DFT results

r2SCAN run on ScGeO (P4/nmm, #129) finished: density = 4.73 g/cm³, energy above competing phases = 88 meV/atom, cohesive energy = 5.84 eV/atom, states at Fermi level = 0.18 per eV per atom
G₀W₀@r2SCAN run on CuPt-ordered GaAlAs2, start: r²SCAN finished: least direct gap by G0W0 from r2SCAN = 1.97 eV, excess of the least direct gap over the band gap by G0W0 from r2SCAN = 0.00 eV
r2SCAN run on TbAgOS (P4/nmm, #129) finished: energy of formation = -2.20 eV per atom
r2SCAN run on zinc-blende aluminum nitride finished: volume = 10.4 Å³ per atom [lab value: AlN (P63mc): volume 10.43 Å³/atom (diffraction)]